Within HSE06, Ruddlesden-Popper Ba2ZrO4 in I4/mmm is found to have an E$_{form}$ of -3.25 eV/atom.
SbScO$_{3}$ in R3m was studied in r2SCAN, where its conduction-band effective mass equals 0.61 m0.
Within SG4, KBa2BiO5 in Immm (-0.5% biaxial strain in the (010) plane) (remark: doubtful) is found to have a harmonic mean of the directional hole effective masses of 1.791 m0.
Within PBEsol, RhCo$_{3}$Ag$_{3}$Cu in P$\bar{4}$m2 (-1.5% (110) biaxial strain) is found to have a net spin moment of 0.73 μ_B/atom.
Mg$_{2}$CdSe$_{2}$Te in Cmc2$_{1}$ was studied in r2SCAN, where its theoretical VBM–CBM gap equals 2.45 eV.
Within HSE06+D3(BJ), alpha-tetrathiafulvalene (C$_{6}$H$_{4}$S$_{4}$) (+1.5% (001) biaxial strain) is found to have an atomic volume of 13.7 Å3/atom. Experiment gives unstrained C6H4S4 (P21/c) a volume of 14.38 Å³/atom (290 K, diffraction).
Within r2SCAN+D4, thiourea (CH4N2S) in Pnma (at 8 GPa) is found to have a conduction-band effective mass of 1.15 m0.
PbGeSi in P$\bar{3}$m1 (-2.4% (0001) biaxial strain) was studied in PBEsol, where its N(E) within ~0.2 eV of E$_{F}$ equals 0.409 states/eV per atom and its mean in-plane stress (negative in compression) equals 0.841 GPa.
Within rVV10, ZrFeH in Pmma is found to have a lowest q = 0 optical phonon frequency ν$_{opt}$ (minus sign if imaginary) of 131.9 cm^-1.
Within r2SCAN+D3(BJ)-ATM, Ir$_{7}$Ge$_{3}$Si in P$\bar{6}$m2 is found to have a theoretical VBM–CBM gap of 0.00 eV.
VBr$_{2}$I in Ama2 (up-down-up-down spin configuration) was studied in vdW-DF2, where its net spin moment equals 0.00 μ_B/atom.
Within BLYP+D3(BJ), cubic SrSnO3 in Pm-3m (+3% biaxial strain in the (111) plane) is found to have a strain energy per atom of 20.02 meV per atom and a mean in-plane stress (negative in compression) of 7.278 GPa.
InAl3N4 in Pm (+1% biaxial strain in the (001) plane) was studied in MACE-MPA-0+D3(BJ) (machine-learned potential), where its strain energy per atom equals 2.458 meV per atom and its mean in-plane stress (negative in compression) equals 3.360 GPa.
CdSnO$_{3}$ in R$\bar{3}$c was studied in PBEsol (remark: doubtful), where its mean high-frequency relative permittivity equals 5.326 and its long-wavelength refractive index n$_{∞}$ averaged over polarisation directions equals 2.308.
Within PBEsol, Hf$_{2}$VW$_{3}$ in P4/mmm is found to have a N(E) within ~0.2 eV of E$_{F}$ of 1.292 states/eV per atom, a G$_{VRH}$ of 50.06 GPa, a Hill Young's modulus E$_{H}$ of 138.7 GPa, an elastic tensor component C$_{11}$ of 274.3 GPa, an elastic tensor component C$_{12}$ of 173.1 GPa and an elastic tensor component C$_{13}$ of 161.7 GPa.
Within OFR2, CsNaCd2Sb2 in P-3m1 (+3% uniaxial strain along [1-100], other dimensions held) is found to have a N(E) within ~0.2 eV of E$_{F}$ of 0.103 states/eV per atom.
Within rev-vdW-DF2, SnPtS4 in P3m1 (-1% biaxial strain in the (0001) plane) is found to have a harmonic mean of the directional hole effective masses of 1.155 m0, a strain energy per atom of 2.403 meV per atom and a mean in-plane stress (negative in compression) of -1.781 GPa.
Within HISS, Nb5In3 in Cmmm (on the lattice of Hf5In3) is found to have a N(E) within ~0.2 eV of E$_{F}$ of 0.608 states/eV per atom.
Within PBEsol, Ca$_{2}$Pt$_{6}$Si in C2/m is found to have a theoretical VBM–CBM gap of 0.00 eV.
Within PBEsol, Cd$_{2}$SSe in P4/mmm is found to have a N(E) within ~0.2 eV of E$_{F}$ of 0.191 states/eV per atom and an average Fermi velocity of 3.418 10⁵ m/s.
Within PET-MAD-S 1.6 (machine-learned potential), PoSe$_{3}$ in Im$\bar{3}$m (+1.5% (001) biaxial strain) is found to have a strain energy per atom of 4.254 meV per atom and a mean in-plane stress (negative in compression) of 1.726 GPa.
CrRhPtPd in P4mm (+3% (100) biaxial strain) was studied in r2SCAN, where its N(E) within ~0.4 eV of E$_{F}$ equals 0.853 states/eV per atom, its largest atomic spin magnetic moment equals 2.934 μB, its strain energy per atom equals 31.95 meV per atom and its mean in-plane stress (negative in compression) equals 11.36 GPa.
MgTi$_{3}$Pt$_{4}$ in R$\bar{3}$m was studied in r2SCAN, where its atomic volume equals 16.1 Å3/atom.
Within HSE06, PdAu$_{6}$Sn in I4/mmm is found to have a lowest q = 0 optical phonon frequency ν$_{opt}$ (minus sign if imaginary) of 47.83 cm^-1.